Calculated properties

Q: What does DFT-LDA give for Ir substituting for Rh in CaAgRhH6 (F-43m) (1 in 4)?
A: The calculated largest energy gap near the Fermi level is 2.033 eV and the calculated gap between the highest occupied and lowest unoccupied levels is 2.033 eV.

Task: estimate the HISS result for a neutral Zn monovacancy in Zn2HgPbTe4 (Pmm2, orthorhombic) (simulation box of 32 atoms).
Answer: calculated largest energy gap near the Fermi level 1.259 eV

Task: estimate the HSE06 hybrid DFT result for Pd substituting for Ge in α-quartz GeO2 (P3121) (1 in 9).
Answer: calculated largest energy gap near the Fermi level 2.312 eV, calculated gap between the highest occupied and lowest unoccupied levels 2.312 eV, net μ_spin per cell 2 μ_B and highest spin magnetic moment among all atomic sites 0.785 μ_B
As measured, undoped GeO2 (hexagonal, quartz type, P3121) has a band gap of 6.6 eV.

Task: estimate the HSE06 hybrid DFT result for Ti on the Lu site in scheelite VLuO4 (on 1 of 4 sublattice sites) (remark: doubtful).
Answer: calculated largest energy gap near the Fermi level 2.261 eV
When VLuO4 (I41/amd) is measured, the optical gap is 3.76 eV (at an unstated temperature, by optical absorption, on a single crystal).

Q: What does HSE06 hybrid DFT give for K on the Cs site (14-fold site) in CuCs5As2 (R-3m, rhombohedral) (on 1 of 20 sublattice sites) (remark: doubtful)?
A: The calculated largest energy gap near the Fermi level is 1.200 eV and the calculated gap between the highest occupied and lowest unoccupied levels is 1.200 eV.

Task: estimate the r2SCAN meta-GGA result for Li2LaBiSe4 (P2/m).
Answer: calculated largest energy gap near the Fermi level 1.743 eV and calculated gap between the highest occupied and lowest unoccupied levels 1.743 eV

Q: What does r2SCAN+rVV10 give for InLiSe2 (I41/amd, tetragonal)?
A: The calculated largest energy gap near the Fermi level is 0.707 eV and the calculated gap between the highest occupied and lowest unoccupied levels is 0.707 eV.
Experiment gives InLiSe2 (orthorhombic, Pna21) a band gap of 2.86 eV (direct).

Task: estimate the r2SCAN meta-GGA result for a neutral Sc monovacancy (site 1 of 2) in InSc2N3 (C2/c, monoclinic) (simulation box of 36 atoms) (remark: doubtful: the moment doesn't fit the electron count, so bands are partly filled on this k-mesh).
Answer: calculated largest energy gap near the Fermi level 1.798 eV and calculated gap between the highest occupied and lowest unoccupied levels 0.000 eV

Task: estimate the r2SCAN meta-GGA result for neutral Li in an interstitial position in Ti2PbSrO6 (P-1, triclinic) (simulation box of 40 atoms).
Answer: calculated largest energy gap near the Fermi level 2.962 eV and calculated gap between the highest occupied and lowest unoccupied levels 0.000 eV
Experimentally, Pb0.5Sr0.5TiO3 (alloy) has an optical gap of 3.55 eV (film).

Q: What does HSE06 hybrid DFT give for Cl on the F site (5-fold site) in ZrK2F6 (C2/c, monoclinic) (on 1 of 24 sublattice sites)?
A: The calculated largest energy gap near the Fermi level is 6.627 eV and the calculated gap between the highest occupied and lowest unoccupied levels is 6.627 eV.

Task: estimate the HSE06 hybrid DFT result for Pt on the Ge site in La2MgGeO6 (R-3, rhombohedral) (on 1 of 4 sublattice sites).
Answer: calculated largest energy gap near the Fermi level 5.070 eV and calculated gap between the highest occupied and lowest unoccupied levels 5.070 eV

Q: What does HSE06 hybrid DFT give for Sn on the Sb site (next to 2 Al and 2 Ga) in AlGa2Sb3 (Cmc21, orthorhombic) (on 1 of 24 sublattice sites)?
A: The calculated largest energy gap near the Fermi level is 0.891 eV and the calculated gap between the highest occupied and lowest unoccupied levels is 0.000 eV.

Task: estimate the HSE06 hybrid DFT result for Mg on the Sc site (site 1 of 3) in GaSc6N7 (I4/mmm, tetragonal) (8.33% Mg doping).
Answer: calculated largest energy gap near the Fermi level 0.922 eV and calculated gap between the highest occupied and lowest unoccupied levels 0.000 eV

Q: What does PBEsol+D3(BJ) give for Ga2Se2Te (I41md, tetragonal)?
A: The calculated largest energy gap near the Fermi level is 1.687 eV and the calculated gap between the highest occupied and lowest unoccupied levels is 1.687 eV.

Q: What does HISS give for a two-dimensional (2D) nanosheet of ReMo3TaS10?
A: The calculated largest energy gap near the Fermi level is 1.296 eV and the calculated gap between the highest occupied and lowest unoccupied levels is 1.296 eV.

Q: What does r2SCAN meta-GGA give for SnRaF6 (R-3, rhombohedral)?
A: The calculated largest energy gap near the Fermi level is 6.288 eV and the calculated gap between the highest occupied and lowest unoccupied levels is 6.288 eV.

Q: What does HSE06 hybrid DFT give for a neutral Nb interstitial in Ba2BiNbO6 (R3) (30-atom cell)?
A: The calculated largest energy gap near the Fermi level is 1.933 eV and the calculated gap between the highest occupied and lowest unoccupied levels is 0.000 eV.
In experiments on Ba2BiNbO6 (double perovskite, R-3), the band gap is 2.8 eV (film, 300 K, UV-vis-NIR absorption).

Q: What does N12 give for GaCuBr4 (I-4, tetragonal)?
A: The calculated largest energy gap near the Fermi level is 2.100 eV and the calculated gap between the highest occupied and lowest unoccupied levels is 2.100 eV.

Q: What does r2SCAN meta-GGA give for a neutral Al-on-In antisite (site 4 of 4) in In4GaAl2As7 (R3m) (42-atom cell)?
A: The calculated largest energy gap near the Fermi level is 0.469 eV and the calculated gap between the highest occupied and lowest unoccupied levels is 0.469 eV.

Task: estimate the GW (G₀W₀@PBEsol) result for Zr3TiO8 (I-42m).
Answer: calculated largest energy gap near the Fermi level 5.278 eV and calculated gap between the highest occupied and lowest unoccupied levels 5.278 eV

Task: estimate the HSE06 hybrid DFT result for Bi on the Te site in Ge4S2SeTe (Cc, monoclinic) (on 1 of 4 sublattice sites).
Answer: calculated largest energy gap near the Fermi level 0.449 eV and calculated gap between the highest occupied and lowest unoccupied levels 0.000 eV

Task: estimate the HSE12s result for Pb on the Ti site in Ruddlesden-Popper TiSr2O4 (on 1 of 5 sublattice sites).
Answer: calculated largest energy gap near the Fermi level 4.358 eV and calculated gap between the highest occupied and lowest unoccupied levels 4.358 eV
As measured, undoped TiSr2O4 (I4/mmm) has a band gap of 3.52 eV (powder, 295 K, diffuse reflectance).

Q: What does LDA+U give for MoWS2Se2 (P-6m2, hexagonal)?
A: The calculated largest energy gap near the Fermi level is 0.306 eV and the calculated gap between the highest occupied and lowest unoccupied levels is 0.306 eV.
Experiment gives MoWS2Se2 (alloy, P63/mmc) an optical gap of 1.74 eV (nanostructure, UV-Vis absorbance).

Task: estimate the r2SCAN meta-GGA result for Ru on the Ag site in AlAgS2 (P3m1, trigonal) (on 1 of 9 sublattice sites) (remark: doubtful).
Answer: calculated largest energy gap near the Fermi level 0.637 eV
Experimentally, undoped AlAgS2 (chalcopyrite, I-42d) has a band gap of 3.13 eV.

Task: estimate the PBEsol+SOC result for a neutral Pd monovacancy in SnPdSe3 (C2/m, monoclinic) (simulation box of 30 atoms) (remark: doubtful: the moment doesn't fit the electron count, so bands are partly filled on this k-mesh).
Answer: calculated largest energy gap near the Fermi level 0.318 eV and calculated gap between the highest occupied and lowest unoccupied levels 0.000 eV

Task: estimate the HSE06 hybrid DFT result for MgCdS2 (P3m1).
Answer: calculated largest energy gap near the Fermi level 2.913 eV and calculated gap between the highest occupied and lowest unoccupied levels 2.913 eV

Q: What does HSE06 hybrid DFT give for a neutral O monovacancy (site 3 of 4) in HFeO2 (P1, triclinic) (simulation box of 32 atoms)?
A: The calculated largest energy gap near the Fermi level is 3.396 eV, the calculated gap between the highest occupied and lowest unoccupied levels is 3.396 eV, the net μ_spin per cell is 0.000 μ_B and the highest spin magnetic moment among all atomic sites is 4.125 μ_B.

Q: What does HSE06 hybrid DFT give for Sc4C3 (I-43d, cubic)?
A: The calculated largest energy gap near the Fermi level is 1.056 eV and the calculated gap between the highest occupied and lowest unoccupied levels is 1.056 eV.

Q: What does HSE06 hybrid DFT give for a neutral S-on-Al antisite defect in AlRbS2 (Ama2, orthorhombic) (simulation box of 48 atoms)?
A: The calculated largest energy gap near the Fermi level is 2.185 eV, the calculated gap between the highest occupied and lowest unoccupied levels is 1.270 eV, the net μ_spin per cell is 1 μ_B and the highest spin magnetic moment among all atomic sites is 0.292 μ_B.

Q: What does evGW0@r2SCAN give for wolframite-type MoMgO4?
A: The calculated largest energy gap near the Fermi level is 4.570 eV and the calculated gap between the highest occupied and lowest unoccupied levels is 4.570 eV.
As measured, MoMgO4 (C2/m) has a band gap of 4.97 eV (single crystal, optical absorption edge).

Task: estimate the TASK result for delafossite AgAlO2 (R-3m).
Answer: calculated largest energy gap near the Fermi level 2.391 eV and calculated gap between the highest occupied and lowest unoccupied levels 2.391 eV
When it is measured, the band gap is 3.2 eV (3-layer polytype, powder, diffuse reflectance).

Task: estimate the HSE06 hybrid DFT result for Al6As5Sb (R3).
Answer: calculated largest energy gap near the Fermi level 2.109 eV and calculated gap between the highest occupied and lowest unoccupied levels 2.109 eV